DFT results

Task: estimate the PET-MAD-S 1.6 (machine-learned potential) result for CsLi2F3 [I4/mmm].
Answer: V/N 13 Å^3/atom

Task: estimate the DFT-LDA result for NaInGeF6 [P312] (remark: doubtful: it relaxed to a cell whose proportions differ from the given one's by over 8%).
Answer: V/N 15 Å^3/atom

Measurements on Cl (Cmce) find a volume of 27.53 Å³/atom (22 K, diffraction).
Q: What does rVV10 give for Cl [P21/c]?
A: The V/N is 26 Å^3/atom.

Q: What does AM05 give for ordered In2Sb0.5P0.5Bi [I-4]?
A: The V/N is 34 Å^3/atom.

Q: What does r2SCAN meta-GGA give for ZnIn2SnN4 [I-4]?
A: The V/N is 15 Å^3/atom.

Q: What does SevenNet-0+D3(BJ) (machine-learned potential) give for CsNa2SbO4 [I-42m]?
A: The V/N is 18 Å^3/atom.

Task: estimate the r2SCAN meta-GGA result for Cr3N2 [R-3m].
Answer: V/N 9 Å^3/atom

Q: What does BEEF-vdW give for Ti6AgSn2 [P-62m]?
A: The V/N is 19 Å^3/atom.

Task: estimate the r2SCAN+SOC result for Ti2Ir [I4/mcm].
Answer: V/N 17 Å^3/atom

Task: estimate the PET-OMat-S (machine-learned potential) result for Zr4CoPd [I422].
Answer: V/N 19 Å^3/atom

Q: What does optB88-vdW give for HfZr2S6 [R-3]?
A: The V/N is 23 Å^3/atom.

Task: estimate the r2SCAN+rVV10 result for TiMoSe4 [P-6m2].
Answer: V/N 21 Å^3/atom

Q: What does SOGGA give for Ti6NbMoC4 [R3m]?
A: The V/N is 13 Å^3/atom.

Q: What does r2SCAN+D3(BJ) give for BiSbS3 [Pmn21]?
A: The V/N is 25 Å^3/atom.

As measured, Ga2O3 (C2/m) has a volume of 10.44 Å³/atom (273 K, diffraction).
Q: What does PET-OMat-S (machine-learned potential) give for Ga2O3 [R-3]?
A: The V/N is 11 Å^3/atom.

Task: estimate the r2SCAN+SOC result for ZnGa4P4S [R3m].
Answer: V/N 20 Å^3/atom